DFT results

Q: What does PBEsol give for K2Cd(CN)4 (Fd-3m, No. 227)?
A: The B_0 is 16 GPa.

In experiments on MnS (F-43m), the formation enthalpy is -47.6 kcal/mol (β, sphalerite, 298 K).
Q: What does LAK give for beta-MnS (F-43m, No. 216)?
A: The heat of formation is -1.25 eV atom⁻¹.

When Sc5Si3 (P63/mcm) is measured, a = 7.861, c = 5.812 Å (Mn5Si3 type).
Q: What does revTPSS give for Sc5Si3 (P63/mcm, No. 193)?
A: The a-axis length is 7.859 Å and the length of lattice vector c is 5.773 Å.

In experiments on SiP2 (Pa-3), a = 5.705 Å (pyrite).
Q: What does PBE+D3 give for cubic SiP2?
A: The a-axis length is 5.668 Å.

Measurements on InTaO4 (P2/c) find a bulk modulus of 179 GPa (wolframite).
Task: estimate the LDA result for wolframite InTaO4 (P2/c, No. 13).
Answer: B_0 193 GPa

Experimentally, KAg2PS4 (I-42m) has a = 6.647, c = 8.169 Å (diffraction).
Q: What does vdW-DF2 give for KAg2PS4 (I-42m, No. 121)?
A: The a-axis length is 6.877 Å and the length of lattice vector c is 8.472 Å.

In experiments on InAs (F-43m), the band gap is 0.36 eV.
Task: estimate the evGW0 result for zincblende InAs (F-43m, No. 216) (on the r2SCAN+rVV10 structure).
Answer: computed minimum direct band gap 0.38 eV

In experiments on ZrO2 (P42/nmc), the band gap is 5.8 eV (tetragonal).
Task: estimate the r²SCAN with independent particles and HSE06's gap, where absorption reaches 1 per μm result for t-ZrO2 (on the r2SCAN structure) (remark: by direct transitions alone, 0.09 eV above the indirect gap).
Answer: computed optical band gap 5.80 eV